Computed values

| formula | space group | case | functional | remark | result | experimental value |
|---|---|---|---|---|---|---|
| Sr6CSeCl6 | P4/mmm | - | WC | - | c44 12.24 GPa; Poisson's ratio (Hill) 0.268; polycrystalline longitudinal sound velocity 4.385 km/s; polycrystalline transverse sound velocity 2.470 km/s; θ_D^el 265.9 K | - |
| C18H15ClF3NO | P1 | - | DFT-LDA | doubtful: it includes the strain energy of another functional's geometry | formation energy from the elements -0.31 eV atom⁻¹ | - |
| Mn4GaC2As | P-6m2 | external pressure of 3 GPa | MACE-MPA-0 (machine-learned potential) | - | mean atomic volume 10.6 Å³/atom | - |
| BiGaO3 | P4mm | - | TASK | - | m_e* 0.39 m0 | - |
| HfCoNiSi2 | Cccm | +2.4% biaxial strain in the (001) plane | DFT (PBEsol) | - | mean atomic volume 13.5 Å³/atom | - |
| AgMnF3 | Pm-3m | - | DFT (PBEsol) | without LO-TO splitting | highest optical phonon frequency at Γ 452 1/cm | - |
| Cr2NiAu | P4/mmm | uniaxially strained by -1.2% along [110] | DFT (PBEsol) | - | mean ε_trans 0.246 % | - |
| Mn4NiC2As | P-6m2 | +1.6% biaxial strain parallel to (11-20) | hybrid DFT (HSE06) | - | net magnetization 1.45 μB per atom | - |
| Sr2La2NiW2O12 | R-3m | external pressure of 20 GPa | hybrid DFT (HSE06) | - | net magnetization 0.11 μB per atom | Sr2La2NiW2O12 (R-3) at ambient pressure: saturation moment per atom = 0.1016 μB (powder, 2 K, SQUID saturation magnetization) |
| CdMgZn3O5 | P1 | uniaxially strained by -1.2% along [010] | hybrid DFT (HSE06) | - | maximum distance from O to its first-shell neighbors 2.195 Å; mean ε_trans 0.431 % | - |
| WRu2Zn | P4/mmm | - | hybrid DFT (HSE06) | - | mean atomic volume 14.1 Å³/atom | - |
| Zr2TaCu3 | P4/mmm | - | HSEsol | - | computed band gap 0.00 eV | - |
| MnGe2O5 | P-1 | - | PBEsol+DMFT | not the ground state | computed band gap 3.15 eV | - |
| Ba2LaTaO6 | R-3 | - | MS2 | doubtful: it includes the strain energy of another functional's geometry | formation energy from the elements -3.13 eV atom⁻¹ | - |
| MoSSe | Pm | - | r2SCAN+D3(BJ) | - | computed E_g (direct) 1.250 eV | - |
| Ir2Sn2SeS | Pc | +2.4% biaxial strain parallel to (010) | hybrid DFT (HSE06) | - | maximum distance from S to its first-shell neighbors 2.704 Å; relative change in the (010) interplanar spacing -1.258 % | - |